{"formula": "Al2PtCo2Ni", "sg": "P-4m2", "xc": "DFT-PBEsol", "cell volume per atom [Å3/atom]": 15.1}
{"formula": "In2AlB3N6", "sg": "P-6", "xc": "rev-vdW-DF2", "cell volume per atom [Å3/atom]": 12.8}
{"formula": "VRuBi2O6", "sg": "P4/mmm", "case": "under 8 GPa", "xc": "DFT-r2SCAN", "remark": "doubtful", "cell volume per atom [Å3/atom]": 11.6}
{"formula": "molybdenum monoarsenide", "sg": "P6_3/mmc", "xc": "DFT (LDA)", "cell volume per atom [Å3/atom]": 15.6}
{"formula": "Y2CdSe4", "sg": "P3m1", "case": "at 0.5 GPa", "xc": "DFT-PBE", "cell volume per atom [Å3/atom]": 33.7}
{"formula": "CuNa2P", "sg": "Cmcm", "case": "+2.4% uniaxial strain parallel to [100]", "xc": "PET-MAD-S 1.6 (machine-learned potential)", "cell volume per atom [Å3/atom]": 19.7, "measured": "unstrained CuNa2P (Cmcm): volume 20.05 Å³/atom (diffraction)"}
{"formula": "GeSiN2O", "sg": "P2_1", "case": "(100) biaxial strain, ε = -1.5%", "xc": "SevenNet-0 (machine-learned potential)", "cell volume per atom [Å3/atom]": 12.9}
{"formula": "HfTi3O8", "sg": "Pmmm", "case": "+0.8% uniaxial strain along [010]", "xc": "GFN1-xTB (tight binding)", "cell volume per atom [Å3/atom]": 9.8}
{"formula": "Cu2ZnSnSe4", "sg": "I-42m", "xc": "SevenNet-0 (machine-learned potential)", "cell volume per atom [Å3/atom]": 23.9, "measured": "volume 22.93 Å³/atom (diffraction)"}
{"formula": "Zr3HfO8", "sg": "Pmm2", "case": "-0.8% uniaxial strain parallel to [010]", "xc": "MACE-MPA-0 (machine-learned potential)", "cell volume per atom [Å3/atom]": 11.6}
{"formula": "InGaAlP3", "sg": "Cm", "xc": "DFT-PBEsol", "cell volume per atom [Å3/atom]": 21.8}
{"formula": "sphalerite-type cadmium telluride", "case": "+1% uniaxial strain parallel to [001]", "xc": "DFT-PBE", "cell volume per atom [Å3/atom]": 36.5, "measured": "unstrained CdTe (F-43m): volume 34.01 Å³/atom (diffraction)"}